Simulation summary

formula	space group	case	theory	remark	result	expt.
LiAc<sub>4</sub>AuO<sub>8</sub>	#65	-	r2SCAN	-	theoretical direct band gap 1.93 eV; theoretical E<sub>g</sub> (with SOC) 1.88 eV	-
YZnSn	#194	119Sn Mössbauer spectroscopy	r2SCAN	-	δ(Sn) relative to CaSnO<sub>3</sub> or SnO<sub>2</sub> 1.69 mm/s; QS(Sn) 0.36 mm/s; EFG V<sub>zz</sub> (Sn) -4.40 ×10²¹ V/m²; Sn-site field-gradient asymmetry parameter 0.00	-
CsBe2UCl8	R-3	-	r²SCAN+U	-	local magnetic moment on U 2.73 μB	-
La<sub>3</sub>Mg<sub>2</sub>Zn<sub>7</sub>	#166	-	r2SCAN	metallic, and in good metals electrons carry most of the heat	B/G 3.74; longitudinal wave speed c<sub>L</sub> 3.59 km s⁻¹; transverse speed of sound 1.60 km s⁻¹; average elastic wave velocity v<sub>m</sub> 1.80 km s⁻¹; Θ<sub>D</sub> 195 K; κ<sub>ph</sub>,min 0.50 W/m-K	-
Sc3Ni2Zn4	C2/m	-	r2SCAN	-	real relative permittivity (n² − k²) at 633 nm -6.8; Im(ε) at 633 nm 16	-
TiNb<sub>3</sub>Mo<sub>4</sub>	#47	-	r2SCAN	-	hyperbolic window width 0.00 eV; average interband contribution to Im(ε) in the 800–2500 nm range 42	-
RbSnF<sub>3</sub>	#59	119Sn Mössbauer spectroscopy	r²SCAN+rVV10	-	δ(Sn) relative to CaSnO<sub>3</sub> or SnO<sub>2</sub> 2.83 mm/s; QS(Sn) 2.29 mm/s; EFG V<sub>zz</sub> (Sn) -27.5 ×10²¹ V/m²; Sn-site field-gradient asymmetry parameter 0.16	-
ZrPd<sub>2</sub>Au<sub>6</sub>	#12	-	r2SCAN	-	wavelength of the reflectance dip 620 nm; reflectance R(λ<sub>dip</sub>) 53 %	-
CaRhSbO<sub>6</sub>	#163	-	r2SCAN	-	local magnetic moment on Rh 0.85 μB	-
Zr<sub>2</sub>VMo<sub>3</sub>	#166	-	r2SCAN	-	interband contribution to ε<sub>2</sub> at 0.5 eV 74; interband contribution to ε<sub>2</sub> at 0.75 eV 46; interband contribution to ε<sub>2</sub> at 1 eV 40; interband contribution to ε<sub>2</sub> at 1.25 eV 45; interband contribution to ε<sub>2</sub> at 1.5 eV 47; interband contribution to ε<sub>2</sub> at 2 eV 40	-
Y<sub>4</sub>FeAg	#15	-	r2SCAN	-	maximum integrated spin magnetization within an atomic sphere 2.35 μB	-
CoP<sub>2</sub>	#14	-	r²SCAN shifted to the HSE06 gap	-	n<sub>∞</sub> 4.48; optical permittivity ε<sub>opt</sub> 20.1; real refractive index (589 nm) 5.16; optical anisotropy Δn in the long-wavelength limit 0.235; 589 nm birefringence 0.498; absorption threshold for vertical transitions at α = 1 μm⁻¹ 1.19 eV	-
Sr<sub>2</sub>PdZn<sub>5</sub>	#63	-	r2SCAN	-	EFG V<sub>zz</sub> (Pd) 8.22 ×10²¹ V/m²; Pd-site field-gradient asymmetry parameter 0.24; absolute value of eQV_zz/h at the palladium nucleus 131 MHz; highest ν<sub>NQR</sub>(Pd) 38.9 MHz	-
Dy<sub>2</sub>OsB<sub>6</sub>	#55	-	r2SCAN	-	single-crystal elastic constant C11 476 GPa; single-crystal elastic constant C12 62.9 GPa; single-crystal elastic constant C13 114 GPa; single-crystal elastic constant C22 505 GPa; single-crystal elastic constant C23 97.0 GPa; single-crystal elastic constant C33 448 GPa	-
Rh<sub>2</sub>B	#62	-	r2SCAN	-	single-crystal elastic constant C44 121 GPa; single-crystal elastic constant C55 28.8 GPa; single-crystal elastic constant C66 87.1 GPa	-
Ca<sub>8</sub>CuN<sub>2</sub>	#12	-	r2SCAN	-	ρ × λ (worst axis) 45.7 ×10⁻¹⁶ Ω m²	-
Co<sub>2</sub>PuBr<sub>8</sub>	#12	-	r²SCAN+U+rVV10 shifted to the HSE06 gap	-	theoretical optical absorption onset relative to E<sub>g</sub> 0.23 eV; absorption threshold for vertical transitions at α = 10 μm⁻¹ 1.66 eV; coefficient of direct absorption for 589 nm light 2.6 per μm; ideal solar cell efficiency η (thickness L = 0.5 μm, direct absorption) 27.5 %	-
SrPd<sub>2</sub>Ga<sub>2</sub>	#129	-	r2SCAN	-	electron occupation of the 4d subshell per palladium atom 9.4; barycentre of the filled part of the Pd 4d band referenced to the Fermi energy -3.38 eV; electron occupation of the 4s subshell per gallium atom 1.3; barycentre of the filled part of the Ga 4s band referenced to the Fermi energy -6.43 eV; electron occupation of the 4p subshell per gallium atom 2.2; barycentre of the filled part of the Ga 4p band referenced to the Fermi energy -2.68 eV	-
CaGa4Se7	Pmn21	-	r²SCAN + spin-orbit coupling	-	energy separation of the spin-split valence bands 4 meV; spin-splitting energy ΔE (CB) 0.00 meV	-
Zr<sub>2</sub>TiZnN	#123	-	r2SCAN	-	R at λ = 450 nm 54 %; R at λ = 550 nm 49 %; R at λ = 633 nm 52 %; R at λ = 650 nm 52 %	-
YRhPt<sub>2</sub>	#123	-	r2SCAN	-	ρ × λ (worst axis) 8.15 ×10⁻¹⁶ Ω m²	-
CsK2CeBr8	P2/m	-	r²SCAN+rVV10	-	nearest-neighbour bond length d(Ce–Br) 2.78 Å; NN Br–Br separation 2.92 Å; nearest-neighbour bond length d(K–Br) 3.25 Å; nearest-neighbour bond length d(Cs–Br) 3.68 Å	-
Ti<sub>5</sub>RhSb<sub>2</sub>	#140	-	r2SCAN	-	volume 18 Å³/atom	volume = 18.26 Å³/atom (diffraction)
BaSrInSbO<sub>6</sub>	#216	-	r2SCAN	-	shear elastic modulus 87.6 GPa; Young's modulus E 221 GPa; ν 0.26; volumetric mass density 6.67 g/cm³; bulk modulus −V(∂P/∂V) 153 GPa; universal anisotropy index A^U 0.03	-